{"compound": "MoTi₂ZrGe₂", "space_group": "P4mm, No. 99", "method": "rSCAN", "electronic DOS in a window of about ±0.2 eV centered on the Fermi energy [states/eV per atom]": 0.606}
{"compound": "V₂B₃", "space_group": "Cmcm, No. 63", "system": "+3% uniaxial strain along [100], other dimensions held", "method": "r2SCAN meta-GGA", "mean NN distance [Å]": 1.950, "shortest V–neighbor distance in the first coordination shell [Å]": 2.226, "maximum first-shell bond length around vanadium [Å]": 2.386}
{"compound": "Ta₆O", "space_group": "C2/m, No. 12", "system": "+2.4% biaxial strain in the (001) plane, other dimensions held", "method": "HSE12s+SOC", "electronic DOS in a window of about ±0.2 eV centered on the Fermi energy [states/eV per atom]": 0.443, "strain energy per atom [meV atom⁻¹]": 29.21, "average in-plane stress (tensile positive) [GPa]": 11.39}
{"compound": "rock-salt TiN", "space_group": "Fm-3m", "method": "PET-OMat-S (machine-learned potential)", "maximum phonon frequency at Γ (simulation cell) [1/cm]": 529.3}
{"compound": "BaBiAsO6", "space_group": "P312", "method": "MS-PBEl", "calculated E_gap [eV]": 1.9}
{"compound": "P₂S₃ (diphosphorus trisulfide)", "space_group": "P1̄, No. 2", "method": "DFT-LDA", "average electron effective mass [m0]": 0.98}
{"compound": "LuHBrI", "space_group": "P6₃mc, No. 186", "method": "HSE06+BSE", "remark": "doubtful", "electron–hole binding energy of the lowest direct excitonic state [eV]": 0.487, "refractive index at 589 nm including excitonic effects": 2.400}
{"compound": "Sr3Mn2O8", "space_group": "R-3m", "method": "HSE06 hybrid DFT", "volume [Å³ per atom]": 14}
{"compound": "ordered GeS₁.₅Se₀.₅", "space_group": "Pm, No. 6", "method": "DFT-LDA", "remark": "doubtful: the gap is so narrow that the bands may be crossed or inverted", "calculated minimum vertical band gap [eV]": 0.197}
{"compound": "ordered Cs₀.₅Rb₀.₅LiTe", "space_group": "P4mm, No. 99", "method": "DFT-LDA", "volume [Å³ per atom]": 31}
{"compound": "cubic perovskite strontium ferrate(IV)", "system": "-3% biaxial strain in the (110) plane", "method": "GGA-PBEsol", "calculated E_gap [eV]": 0.0, "observed": "SrFeO3 (Pm-3m): band gap 0.0 eV (film, ellipsometry)"}
{"compound": "AlIrW₆", "space_group": "Pm3̄, No. 200", "method": "HSE06 hybrid DFT", "incompressibility [GPa]": 310}